| formula | symmetry | case | functional | remark | formation energy [eV atom⁻¹] | lab value |
|---|---|---|---|---|---|---|
| strontium hexaferrite (SrFe₁₂O₁₉) | - | - | BLYP | - | -1.49 | - |
| YAG (Y3Al5O12) | Ia-3d | - | HSE06+D3 | - | -3.51 | formation enthalpy = -7177 kJ/mol (298 K, calorimetry) |
| orthopyroxene MnGeO₃ | - | - | optB88-vdW | - | -1.72 | - |
| Cu2MnAl Heusler alloy | Fm-3m | - | PBE0 | - | -0.22 | - |
| D023 ZrAl3 | I4/mmm | - | r2SCAN0 | - | -0.59 | formation enthalpy = -206 kJ/mol (at 298 K, by solution calorimetry) |
| D022 VNi₃ | #139 | on the r2SCAN structure | RPA | - | -0.21 | - |
| I6 Te1 Tl2 | #14 | - | B3LYP | it relaxed far from the starting structure | -0.44 | - |
| orthorhombic LuFeO₃ | - | - | PBEsol | - | -2.44 | - |